Computed values

NaGaTi2O6 (space group Cmcm) by r2SCAN+rVV10 => cell volume per atom 11.8 Å³/atom
MgFe5V6O24 (space group P1) by r2SCAN+U => shear modulus 42 GPa, tensile modulus 109 GPa
PaTc3B2 (space group P6/mmm), (11-21) surface plane by DFT (r2SCAN) => work function Φ 4.07 eV
smithsonite (ZnCO3) by hybrid DFT (HSE06) => theoretical direct band gap 6.82 eV
Cd5Se4S (space group P3m1) by HSE06+D3 => heat of formation -0.69 eV atom⁻¹
SrMgCdP2 (space group C2/m) by DFT-PBEsol => bulk modulus 59 GPa
Ga2Ge2SeS (space group R3m) by r2SCAN+rVV10 => bulk modulus 40 GPa
Bi2WO6 (space group Aea2) by DFT (r2SCAN) => heat of formation -1.84 eV atom⁻¹ [observed: Bi2WO6 (Pca21): formation enthalpy = -1441 kJ/mol, or -1.659 eV/atom (oxide-melt solution calorimetry)]
ZrMnSi (space group P-62m) by DFT (r2SCAN) => average vacancy-set energy 2.63 eV
Na2ZnSiSe4 (space group I-42m) by DFT (r2SCAN) => heat of formation -0.94 eV atom⁻¹
Fe7Co4Ga (space group P-1), (20-1) surface by DFT (r2SCAN) => work function Φ 4.86 eV
U(HPO3)2 (space group P-3m1), (0001) surface plane by r2SCAN+rVV10 => surface energy per unit area 0.13 J m-2